When Ir₂Pt in Immm, no. 71 is calculated with DFT (r2SCAN), the bulk elastic modulus is 340 GPa.

We ran rVV10 on HfSSe in P3m1 (+2% biaxial strain in the (0001) plane, other dimensions held) and found that its min. optical phonon freq. at Γ (imag. as negative) is 13.43 1/cm.

Measurements on BaSiO3 (P212121) find a refractive index of 1.67. We ran DFT (PBEsol) on high-temperature BaSiO₃ and found that its average high-frequency dielectric constant is 3.062 and its n∞ (orientational average) is 1.750.

When YRh4P3 in P4/mmm is calculated with DFT (PBEsol) (remark: without LO-TO splitting), the maximum zone-center phonon frequency (no LO-TO splitting) is 440 1/cm.

We ran SevenNet-0 (machine-learned potential) on Y₂CO in R3̄m, no. 166 and found that its atomic volume is 15.6 Å³/atom.

We ran hybrid DFT (HSE06) on Hf₂Sn in I4/mmm, no. 139 (remark: without LO-TO splitting) and found that its maximum zone-center phonon frequency (no LO-TO splitting) is 160 1/cm.

Measurements on unstrained NaO3 (Imm2) find a volume of 13.33 Å³/atom (diffraction). When NaO3 in P21 (-1% uniaxial strain along [001]) is calculated with PET-OMat-S (machine-learned potential), the atomic volume is 14.1 Å³/atom.

We ran PBEsol+SOC on PdAg₃ in Pm3̄m, no. 221 and found that its atomic volume is 16.0 Å³/atom.

When Y₃IrPd₂Al₃ in P6̄2m, no. 189 is calculated with PET-OMat-S (machine-learned potential) (remark: without LO-TO splitting), the maximum zone-center phonon frequency (no LO-TO splitting) is 295 1/cm.

When Ru₂CoAl₃ in P4/mmm, no. 123 is calculated with optB88-vdW, the min. optical phonon freq. at Γ (imag. as negative) is 124.6 1/cm.

We ran hybrid DFT (HSE06) on In₃GaAl₂N₆ in P3m1, no. 156 (remark: without LO-TO splitting) and found that its maximum zone-center phonon frequency (no LO-TO splitting) is 815 1/cm.

Experiment gives La2O3 (Ia-3) a volume of 18.62 Å³/atom (diffraction). We ran PET-OMat-S (machine-learned potential) on hexagonal La₂O₃ and found that its atomic volume is 16.6 Å³/atom.

We ran evGW0@r²SCAN on Al₂Se₅ in I4/m, no. 87 (uniaxial [100] strain of +1%) and found that its calculated lowest direct bandgap is 2.919 eV.

We ran DFT (r2SCAN) on RbHgF in P4/nmm, no. 129 and found that its E_f is -1.85 eV/atom.

We ran DFT (PBEsol) on In₄GaAs₅ in Imm2, no. 44 (ε = -3% along [100], all other strain components zero) and found that its min. optical phonon freq. at Γ (imag. as negative) is 42.00 1/cm.

When Mg2CdZnTe4 in Cm (-1.5% uniaxial strain along [010]) is calculated with DFT (PBEsol) (remark: without LO-TO splitting), the maximum zone-center phonon frequency (no LO-TO splitting) is 267 1/cm.